Computed values

Sn3SiO8 [R-3], +2.4% biaxial strain in the (0001) plane / mBJ / calculated lowest direct bandgap 2.325 eV
rhombohedral PbRuAs2 (lead ruthenium arsenide) [R3m] / PBEsol / lattice parameter a 4.050 Å / c-axis lattice parameter 21.01 Å / mass density 7.645 g/cm³ / mean distance to the closest neighbouring atom 2.447 Å
Fe2Co2PtNi7 [Pmm2] / PET-OMat-S (machine-learned potential) / G_VRH 91.18 GPa / Young's modulus E in the Hill approximation 236.1 GPa
tetragonal BiCuOSe [P4/nmm] / PBE / calculated lowest direct bandgap 0.516 eV
monoclinic As2Cl2NbTi [P2/m] / SevenNet-l3i5 (machine-learned potential) / θD from the mean sound velocity 187.8 K
rhombohedral In2Ga2AlP5 (indium gallium aluminum phosphide) [R3m] / LDA (remark: doubtful: it includes the strain energy of another functional's geometry) / E_form -0.33 eV/atom
rhombohedral Cl2NaO8Rb [R3m] / PBE+D3(BJ) / lattice parameter a 5.370 Å / c-axis lattice parameter 25.83 Å / mass density 2.374 g/cm³ / mean distance to the closest neighbouring atom 1.697 Å
monoclinic GaInO3 (gallium indium oxide) [C2/m], P = 8 GPa / HSE06@PBE / calculated band gap Eg 3.28 eV [measured: GaInO3 (β-Ga2O3 type, C2/m) at ambient pressure: band gap 3.3 eV (approximate)]
berndtite (S2Sn) [P-3m1], under biaxial strain of +1% in the (0001) plane / PET-OMAD-S+D3(BJ) (machine-learned potential) / mean atomic volume 21.2 Å3/atom
orthorhombic RbPbI3 (rubidium lead iodide) [Cmcm] / PBEsol / E_form -1.17 eV/atom
orthorhombic BrCl5Ru2 [Amm2], under biaxial strain of -1.5% in the (001) plane / PBE+D3(BJ) / lattice parameter a 5.569 Å / lattice constant b 10.37 Å / c-axis lattice parameter 6.256 Å / mass density 4.221 g/cm³ / mean distance to the closest neighbouring atom 2.368 Å / shortest center-to-vertex distance in the Br coordination polyhedron 2.481 Å
ilmenite-type LiNbO3, under biaxial strain of +1.2% in the (0001) plane / PBEsol / lattice parameter a 5.257 Å / c-axis lattice parameter 14.13 Å / mass density 4.355 g/cm³ / mean distance to the closest neighbouring atom 1.948 Å / shortest center-to-vertex distance in the O coordination polyhedron 1.892 Å / maximum distance from O to its first-shell neighbors 2.253 Å [measured: unstrained LiNbO3 (R-3): a = 5.212, c = 14.356 Å (diffraction); unstrained LiNbO3 (R3c): density 4700 kg/m³ (single crystal, trigonal 3m)]
tetragonal BaBiNaO6Zr [P4/nmm], -1.5% uniaxial deformation along [110], cell otherwise fixed / MACE-MPA-0 (machine-learned potential) / E_strained − E_unstrained 3.010 meV per atom / applied uniaxial stress (σ > 0 for tension) -4.349 GPa
CdZn3O4 [P-43m] / HSE06@PBE / calculated band gap Eg 1.95 eV [measured: CdZn3O4 (alloy, P63mc): band gap 2.46 eV (film, near-band-edge luminescence)]
MoReS4 (molybdenum rhenium sulfide), nanosheet / LDA / work function φ 4.71 eV
HfSi2N4 [P21/m] / PBEsol / mean atomic volume 12.2 Å3/atom
α-GaLiO2, +2.4% [11-20] uniaxial strain / WC / electron band mass 0.39 m₀
rhombohedral Ag2CMg2O [R3m] / r2SCAN / density of states within about 0.2 eV of the Fermi energy 0.209 states/eV per atom
cubic La2CuTiS6 (lanthanum copper titanium sulfide) [Fm-3m] / PBEsol / mass density 4.900 g/cm³ / mean distance to the closest neighbouring atom 2.487 Å / lattice parameter a 9.238 Å / mean bond length between the S site and its 2 nearest neighbours 2.309 Å
orthorhombic In4SSeTe2 [Fmm2], under biaxial strain of -1% in the (010) plane / PBEsol / maximum distance from Se to its first-shell neighbors 2.633 Å / lattice strain perpendicular to the (010) planes 0.678 %
ZnHg2STe2 [P3m1] / r2SCAN / mean atomic volume 29.9 Å3/atom
Fe4CoPtNi2 [P4/mmm] / MACE-MPA-0 (machine-learned potential) / K0 182 GPa
trigonal ScAlP2 (scandium aluminum phosphide) [P3m1], P = 4 GPa / PBE / lattice parameter a 3.957 Å / c-axis lattice parameter 6.579 Å / mass density 2.493 g/cm³ / mean distance to the closest neighbouring atom 2.390 Å / shortest center-to-vertex distance in the Sc coordination polyhedron 2.475 Å / maximum distance from Sc to its first-shell neighbors 2.567 Å
rhombohedral Cu3SeTaTe3 [R3m], under biaxial strain of +1.2% in the (10-10) plane / PBEsol (remark: doubtful) / shortest center-to-vertex distance in the Cu coordination polyhedron 2.424 Å / lattice strain perpendicular to the (10-10) planes -0.710 %
rhombohedral Sb2Te3 [R-3m], under biaxial strain of +3% in the (0001) plane / r²SCAN+rVV10 / mean atomic volume 33.7 Å3/atom [measured: unstrained Sb2Te3 (R-3m): volume 31.24 Å³/atom (diffraction)]
orthorhombic Al3AsPSb [Imm2] / PBEsol (remark: doubtful) / average high-frequency dielectric constant 10.28 / direction-averaged n(0) 3.206
orthorhombic Sc-Au-Zn compound ScAuZn [Cmcm] / r²SCAN+rVV10 / density of states within about 0.2 eV of the Fermi energy 0.379 states/eV per atom
cristobalite-type AsBO4, under biaxial strain of +2% in the (110) plane / PBEsol (remark: without LO-TO splitting) / highest Γ-point phonon frequency 940 cm^-1
trigonal As2Ga3InSb2 [P3m1], under biaxial strain of +1.6% in the (0001) plane / PET-MAD-S 1.6 (machine-learned potential) / mean atomic volume 28.0 Å3/atom
trigonal InAl2Sb3 (indium aluminum antimonide) [P3m1] / r2SCAN / calculated lowest direct bandgap 1.115 eV
InGaAlN3 [Cm], -1% biaxial strain in the (001) plane / PBEsol / mean atomic volume 12.2 Å3/atom
trigonal Al4SSe2Te [P3m1], fixed Ga4TeSe2S cell / HSE06@PBE / calculated lowest direct bandgap 2.004 eV